compound  space group  case  method  remark  magnetization M [μB/atom]  measured
TiCo  Pm-3m  -1% biaxial strain in the (110) plane  PBEsol+SOC  -  0.33  -
Zn2Co3B2  Cmmm, no. 65  at the lattice parameters of Co3Al2B2  HISS  -  0.55  -
Ni6PtSn  P4/mmm, no. 123  -  AM05  -  0.23  -
Cu6Ni2Co3Rh  I4/mmm, no. 139  -  LDA  -  0.52  -
H4MnO2Cl2  C2/m, no. 12  under uniaxial strain of +1.5% in the [001] direction  LDA+U  not the ground state  0.56  -
GaPtCoU2  Pmc21, no. 26  -  PBEsol+SOC  -  0.07  -
MoCs2Br5I  I4mm, no. 107  at the lattice parameters of Rb2MoBr5I  r2SCAN  -  0.22  -
VGdO4  I41/amd, no. 141  ε = -2.4% along [001], all other strain components zero  PBEsol  -  1.17  -
corundum-type V2O3  R-3c  -  OFR2  -  0.80  -
PbPt2Pu2  P4/mbm, no. 127  -  PBEsol+SOC  -  1.84  -
NiPtFe4  P6/mmm, no. 191  +1% (0001) biaxial strain  PBEsol  -  1.43  -
L12 Fe3Pt  Pm-3m  +1% biaxial strain in the (111) plane  r2SCAN  -  2.32  unstrained Fe0.75Pt0.25 (Pm-3m): saturation moment per atom 2.15 μB
Ba2FeIrO6  P-3m1  -  PBE+U  -  0.08  -
SnFe5  P-3m1, no. 164  -4.5% (0001) biaxial strain  HSE06  -  2.29  -
PtCo2PdGe2  Amm2, no. 38  at 3 gigapascals  PBEsol  -  0.00  -
CsIrF6  R-3m  -  PBEsol+SOC  -  0.14  -
Co3PtCu3  R3m  -  r2SCAN  -  0.81  -
MnGaLi2Se4  P2/m, no. 10  alternating spin-up and spin-down (001) planes  PBEsol  -  0.00  -
ZnPt2Fe  Pmmm, no. 47  spin spiral, turn angle 120°  AM05  -  0.00  -
Ga2Au2Co  P3m1, no. 156  -  HSEsol  -  0.38  -
CrAg5  Cmmm  spins parallel  r2SCAN  -  0.75  -
VMo3Se3Te5  P3m1, no. 156  at 1.5 gigapascals  rev-vdW-DF2  -  0.07  -
BiFeCu  P4/nmm, no. 129  under uniaxial strain of -0.8% in the [001] direction  HISS  -  0.91  -
Co7Mo6  R-3m, no. 166  ε = +2.4% along [0001], all other strain components zero  PBEsol  -  0.15  -
CoCl2  Fm-3m, no. 225  -  r2SCAN+rVV10  not the ground state  1.00  -
AlFe2B2 MAB phase  -  -  HSE06  -  0.62  net moment 0.48 μB/atom (at 2 K, by magnetometry, on a single crystal)
Dy4SiSe3  I4/mmm  -  PBEsol  doubtful: the run may have ended in a false, metastable or unconverged electronic or spin state  2.31  -
Ni3Co4Ag  P3m1, no. 156  -1.5% (0001) biaxial strain  r2SCAN  -  1.13  -
VCl3  R-3, no. 148  -  TPSS  -  0.50  -
InFe2Zr2  P4/mbm, no. 127  -  TM  -  0.58  -
AlCu6Co  P4/mmm, no. 123  -  SOGGA  -  0.00  -
Co8WTiTa2  P-4m2, no. 115  at 8 gigapascals  vdW-DF  -  0.22  -